Calculated properties

## Cs2AuSbCl6 [Fm-3m], on the lattice of Cs2AgSbCl6
r2SCAN results
calculated band gap: 0.40 eV

## BaPb$_2$As$_2$ [P$\bar{3}$m1, No. 164]
PBEsol results
remark: without LO-TO splitting
highest zone-center phonon: 132 cm-1

## rock-salt ZrN [Fm-3m], at 2.5 GPa
PBEsol results
density of states within about 0.2 eV of the Fermi level: 0.321 states/eV per atom
mean Fermi velocity: 10.50 10⁵ m/s
shear modulus (Hill average): 161.5 GPa
Young's modulus (Hill average): 406.5 GPa
elastic constant C11: 608.1 GPa
elastic constant C12: 117.2 GPa
experimental value: ZrN (Fm-3m) at ambient pressure: C11 471 GPa (295 K, neutron scattering); ZrN (fcc, Fm-3m) at ambient pressure: Young's modulus 510 GPa; ZrN (rock salt, Fm-3m) at ambient pressure: shear modulus 153 GPa (average shear modulus), C12 88 GPa

## Mg$_2$PI [R$\bar{3}$m, No. 166]
PBEsol results
long-wavelength refractive index (mean over directions): 2.750

## pyrite-type rhodium diselenide
PBEsol results
remark: doubtful
mean distance to the nearest neighbour: 2.485 Å

## WMoCSi [P3m1, No. 156]
PBEsol results
resistivity times mean free path, ρλ (mean over directions): 15.44 10⁻¹⁶ Ω m²
resistivity times mean free path, ρλ (in the basal plane): 19.09 10⁻¹⁶ Ω m²
resistivity times mean free path, ρλ (along c): 11.17 10⁻¹⁶ Ω m²
Poisson's ratio (Hill average): 0.253
longitudinal speed of sound in a polycrystal: 6.917 km/s
transverse speed of sound in a polycrystal: 3.979 km/s

## ordered InP$_{0.5}$Sb$_{0.5}$ [P$\bar{4}$m2, No. 115]
LDA results
bulk modulus: 57 GPa

## Al$_2$GaN$_3$ [P$\bar{3}$m1, No. 164]
PBEsol results
volume: 8.7 Å³/atom

## BaAlGe [P-6m2]
PBEsol results
volume: 27.5 Å³/atom

## titanium (Ti) [Fm$\bar{3}$m, No. 225]
r2SCAN results
bulk modulus: 112 GPa
experimental value: Ti (P63/mmc): bulk modulus 105.1 GPa (isothermal)

## NaMgAs [P4/nmm, No. 129], (001) plane strained biaxially by +2%, remaining dimensions unchanged
PBEsol results
mean distance to the nearest neighbour: 2.796 Å
shortest distance from Na to its first shell of neighbours: 2.983 Å
longest distance from Na to its first shell of neighbours: 3.682 Å

## delafossite silver indium oxide, external pressure of 16 GPa
PBEsol results
volume: 13.1 Å³/atom
experimental value: AgInO2 (R-3m) at ambient pressure: volume 14.63 Å³/atom (diffraction)

## rock-salt lanthanum monosulfide [Fm$\bar{3}$m, No. 225], (001) plane strained biaxially by -2.4%, remaining dimensions unchanged
r2SCAN results
lowest optical phonon at the zone centre (negative if imaginary): 258.9 cm⁻¹
resistivity from phonons at 300 K (in the basal plane): 14.42 μΩ cm
resistivity from phonons at 300 K (along c): 17.20 μΩ cm
electron-phonon coupling constant λ: 0.411
electrons' mean free path at 300 K: 7.591 nm
experimental value: unstrained LaS (Fm-3m): resistivity 25 μΩ cm (295 K); unstrained LaS (NaCl type, Fm-3m): resistivity 30 μΩ cm

## ZrTaNb$_2$N$_4$ [P4mm, No. 99]
PBEsol results
density of states within about 0.2 eV of the Fermi level: 0.409 states/eV per atom
shear modulus (Hill average): 133.7 GPa
Young's modulus (Hill average): 351.7 GPa
elastic constant C11: 500.9 GPa
elastic constant C12: 285.7 GPa
elastic constant C13: 190.2 GPa

## pyrite-type nickel diarsenide
PET-OMAD-S (machine-learned potential) results
remark: without LO-TO splitting
highest zone-center phonon: 272 cm-1

## orthorhombic silicon disulfide [Ibam, No. 72], biaxial ε$_∥$ = -2.4%, (100) plane
PBE+D3(BJ) results
longest distance from S to its first shell of neighbours: 2.132 Å
strain normal to the (100) plane: 1.545 %

## GeC [R-3m], +1.2% uniaxial strain along [0001]
PBEsol on HSE06 bands + SOC results
electron mobility at 300 K (across the stress, on average): 395.2 cm²/(V s)

## chalcopyrite silver aluminum sulfide
PBEsol results
shear modulus (Hill average): 21.15 GPa
Young's modulus (Hill average): 57.98 GPa
elastic constant C11: 95.47 GPa
elastic constant C12: 66.18 GPa
elastic constant C13: 65.08 GPa

## ordered CaTe$_{0.25}$Se$_{0.75}$ [Pm$\bar{3}$m, No. 221]
PBEsol results
shear modulus (Hill average): 31.72 GPa
Young's modulus (Hill average): 78.09 GPa
highest zone-centre vibration of the computed cell: 235.8 cm⁻¹
energy of mixing from CaSe and CaTe in the Fm-3m structure: 36.55 meV/atom
Poisson's ratio (Hill average): 0.231
longitudinal speed of sound in a polycrystal: 4.726 km/s

## wurtzite BP [P63mc], +2% biaxial strain in the (0001) plane
PBE+D3 results
calculated smallest direct gap: 2.640 eV
experimental value: BP (F-43m): smallest direct gap 4.25 eV (film, photo- and electroreflectance)

## lonsdaleite silicon, external pressure of 8 GPa
GW (G0W0 from PBE) results
calculated smallest direct gap: 1.852 eV
experimental value: Si (Fd-3m) at ambient pressure: smallest direct gap 3.45 eV (low temperature)

## rhombohedral lanthanum aluminate, external pressure of 12 GPa
PBEsol results
elastic constant C13: 137.7 GPa
elastic constant C33: 491.5 GPa
experimental value: LaAlO3 (R-3c) at ambient pressure: C13 93 GPa (Brillouin scattering and ultrasound), C33 411 GPa (Brillouin scattering and ultrasound)

## Zn2STe [P3m1], -2% biaxial strain in the (0001) plane
PBE results
energy relative to the unstrained cell: 7.731 meV/atom
mean in-plane stress, positive in tension: -2.352 GPa

## ScInAl2N4 [R3m]
PBEsol results
electron effective mass: 0.56 m_e